| formula | symmetry | system | method | remark | result | expt. |
|---|---|---|---|---|---|---|
| trigonal Br2CaH12O6 | #150 | - | vdW-DF-cx | - | cell volume per atom 10.2 Å^3/atom | volume = 11.04 Å³/atom (diffraction) |
| BN | P-6m2 | at 1.5 GPa | GLLB-SC | - | computed min. direct gap 7.476 eV | BN (hexagonal (layered), P63/mmc): smallest direct gap = 6.42 eV (film, 300 K, photocurrent excitation spectroscopy) |
| monoclinic CoIrMn2 | #12 | - | DFT-PBEsol | not the ground state | E_f -0.03 eV atom⁻¹ | - |
| Nd10CrGe2Si3 | Fmm2 | - | DFT-PBE | - | lattice parameter a 10.94 Å; b-axis length 14.15 Å; cell length c 11.18 Å | - |
| sinoite (disilicon dinitride oxide) | - | uniaxially strained by +1% along [001] | PBEsol+D3(BJ) | - | E_strain 1.080 meV/atom; tension-positive uniaxial stress 2.924 GPa | - |
| monoclinic Al3Ga2In3N8 | #6 | - | DFT-PBEsol | - | electron band mass 0.17 m₀ | - |
| monoclinic CdMg2O4Zn | #6 | under biaxial strain of +1.6% in the (001) plane | DFT-PBE | - | lattice parameter a 5.476 Å; b-axis length 3.414 Å; cell length c 5.797 Å; density ρ 4.449 g/cc; mean distance to the closest neighbouring atom 2.022 Å; d_min(Zn–first shell) 1.995 Å | - |
| orthorhombic mercuric sulfate | #31 | - | DFT-PBE | - | computed min. direct gap 1.694 eV | - |